When Ta<sub>3</sub>Nb<sub>2</sub> [I4/mmm] is calculated with DFT (r2SCAN), the ab-plane electron-phonon resistivity at 300 K is 17.25 μΩ cm, the e-ph resistivity at 300 K (I ∥ c) is 19.95 μΩ cm, the EPC constant λ is 1.166 and the electron mean free path (EMFP) at 300 K is 2.724 nm.
When SrYAu2Zn2 [P-3m1] is calculated with DFT (r2SCAN), the ab-plane electron-phonon resistivity at 300 K is 17.42 μΩ cm, the e-ph resistivity at 300 K (I ∥ c) is 67.95 μΩ cm, the EPC constant λ is 0.453 and the electron mean free path (EMFP) at 300 K is 6.191 nm.
When NbSn<sub>2</sub> [I4/mmm] is calculated with DFT-PBEsol, the ab-plane electron-phonon resistivity at 300 K is 12.61 μΩ cm, the e-ph resistivity at 300 K (I ∥ c) is 18.84 μΩ cm, the EPC constant λ is 0.211 and the electron mean free path (EMFP) at 300 K is 12.29 nm.
We ran DFT (r2SCAN) on Mo<sub>2</sub>RuNi [I4/mmm] and found that its ab-plane electron-phonon resistivity at 300 K is 8.759 μΩ cm, its e-ph resistivity at 300 K (I ∥ c) is 11.45 μΩ cm, its EPC constant λ is 0.425 and its electron mean free path (EMFP) at 300 K is 9.451 nm.
When NbTi5C6 [P-3m1] is calculated with DFT (r2SCAN), the ab-plane electron-phonon resistivity at 300 K is 25.69 μΩ cm, the e-ph resistivity at 300 K (I ∥ c) is 23.57 μΩ cm, the EPC constant λ is 0.462 and the electron mean free path (EMFP) at 300 K is 7.318 nm.
We ran DFT-PBEsol on Mo<sub>2</sub>C [P-3m1] and found that its ab-plane electron-phonon resistivity at 300 K is 13.39 μΩ cm, its e-ph resistivity at 300 K (I ∥ c) is 8.027 μΩ cm, its EPC constant λ is 0.439 and its electron mean free path (EMFP) at 300 K is 7.210 nm. Measurements on Mo2C (Pbcn) find an electron–phonon coupling constant of 0.51 (polycrystal, by McMillan's formula, inverted McMillan formula). Measurements on Mo2C (hexagonal, P63/mmc) find a resistivity of 41 μΩ cm (single crystal, along c, approximate, annealed at 2200 C for 4 h). Measurements on Mo2C (phase not stated) find a resistivity of 71 μΩ cm.
When WVC [P-3m1] is calculated with DFT (r2SCAN), the ab-plane electron-phonon resistivity at 300 K is 14.30 μΩ cm, the e-ph resistivity at 300 K (I ∥ c) is 11.52 μΩ cm, the EPC constant λ is 0.351 and the electron mean free path (EMFP) at 300 K is 7.651 nm.
When TaAu<sub>3</sub> [P-6m2] is calculated with DFT-PBEsol, the ab-plane electron-phonon resistivity at 300 K is 11.32 μΩ cm, the e-ph resistivity at 300 K (I ∥ c) is 19.77 μΩ cm, the EPC constant λ is 0.372 and the electron mean free path (EMFP) at 300 K is 9.397 nm.
When Ti<sub>3</sub>HfAl<sub>8</sub> [P3m1] is calculated with DFT-PBEsol (remark: doubtful), the ab-plane electron-phonon resistivity at 300 K is 42.26 μΩ cm, the e-ph resistivity at 300 K (I ∥ c) is 30.63 μΩ cm, the EPC constant λ is 0.139 and the electron mean free path (EMFP) at 300 K is 11.96 nm.
When Sr<sub>2</sub>RhZn [R3m] is calculated with DFT (r2SCAN), the ab-plane electron-phonon resistivity at 300 K is 14.85 μΩ cm, the e-ph resistivity at 300 K (I ∥ c) is 21.62 μΩ cm, the EPC constant λ is 0.241 and the electron mean free path (EMFP) at 300 K is 11.05 nm.
When LaPdGaSn [R3m] (using the LaPdGaAl cell parameters) is calculated with DFT (r2SCAN), the ab-plane electron-phonon resistivity at 300 K is 23.76 μΩ cm, the e-ph resistivity at 300 K (I ∥ c) is 43.38 μΩ cm, the EPC constant λ is 0.446 and the electron mean free path (EMFP) at 300 K is 5.932 nm.
We ran DFT (r2SCAN) on W2RuNi [P4/mmm] and found that its ab-plane electron-phonon resistivity at 300 K is 13.74 μΩ cm, its e-ph resistivity at 300 K (I ∥ c) is 14.58 μΩ cm, its EPC constant λ is 0.434 and its electron mean free path (EMFP) at 300 K is 7.735 nm.
We ran DFT (r2SCAN) on LaHfPd<sub>2</sub>Ga<sub>2</sub> [P-3m1] and found that its ab-plane electron-phonon resistivity at 300 K is 68.68 μΩ cm, its e-ph resistivity at 300 K (I ∥ c) is 152.1 μΩ cm, its EPC constant λ is 1.017 and its electron mean free path (EMFP) at 300 K is 2.280 nm.
We ran DFT (r2SCAN) on YHfCu<sub>4</sub> [P4/mmm] and found that its ab-plane electron-phonon resistivity at 300 K is 17.55 μΩ cm, its e-ph resistivity at 300 K (I ∥ c) is 58.09 μΩ cm, its EPC constant λ is 0.233 and its electron mean free path (EMFP) at 300 K is 9.553 nm.
We ran DFT-PBEsol on NiAs-type NbS [P63/mmc] (started as NiAs type) (remark: doubtful) and found that its ab-plane electron-phonon resistivity at 300 K is 34.66 μΩ cm, its e-ph resistivity at 300 K (I ∥ c) is 33.30 μΩ cm and its EPC constant λ is 1.095.
When V<sub>2</sub>NP [P6<sub>3</sub>/mmc] is calculated with DFT (r2SCAN), the ab-plane electron-phonon resistivity at 300 K is 56.74 μΩ cm, the e-ph resistivity at 300 K (I ∥ c) is 56.96 μΩ cm, the EPC constant λ is 1.033 and the electron mean free path (EMFP) at 300 K is 1.915 nm.